SevenNet-0+D3(BJ) (machine-learned potential) run on K8Sn3SiO12 (Pm) finished: volume = 16.8 Å³ per atom
PBE+U run on TiSiO4 (P321, trigonal), nitrogen-for-oxygen substitution (next to 1 Si and 1 Ti), 12.5% N substitution finished: net spin moment of the cell = 1 μB, largest spin moment on one atom = 0.375 μB
r2SCAN+rVV10 run on NbRu2Al (Fm-3m, cubic), (110) facet, 8.7 Å thick film finished: theoretical band gap = 0.00 eV
GGA-PBE run on TaNbC2 (C2/m), (100) surface, 15.9 Å film finished: surface energy = 3.19 J/m²
PBE0@PBE run on orthorhombic MgSiN2 (Pna21, orthorhombic), (100) facet, 13.2 Å thick film finished: theoretical band gap = 4.30 eV [experiment: bulk MgSiN2 (wurtzite-type superstructure, orthorhombic, Pna21): band gap = 5.6 eV (powder, X-ray absorption and emission spectroscopy)]
MACE-MPA-0 (machine-learned potential) run on IrNiSi2 (Pmn21, orthorhombic), (100) facet, 5.2 Å thick film finished: surface energy = 1.90 J/m²
GGA-PBEsol run on FeCoNi (Imm2), (010) surface, 8.8 Å film finished: net moment = 1.72 μB per atom
HSEsol run on tetragonal InTe finished: theoretical widest gap near the Fermi level = 0.344 eV, theoretical gap between filled and empty levels = 0.344 eV [experiment: band gap = 0.4 eV (tetragonal TlSe-type, 77 K, scanning tunnelling spectroscopy)]
HSE06@PBE run on rutile SnO2 (P42/mnm), (001) surface, 6.4 Å film finished: theoretical smallest direct gap = 2.428 eV [experiment: bulk SnO2 (rutile, P42/mnm): band gap = 3.7 eV (0 K)]
HSE06@PBE run on MgGeN2 (P3m1), (11-20) surface, 8.0 Å film finished: ionization potential = 5.81 eV
GGA-PBEsol run on BAl2P2As (Imm2), (100) surface, 7.3 Å film finished: ionization potential = 5.59 eV
HSE run on Sn2Si3Ge5 (Cm, monoclinic), neutral germanium vacancy defect (site 4 of 5), supercell of 30 atoms finished: net spin moment of the cell = 2 μB, largest spin moment on one atom = 0.151 μB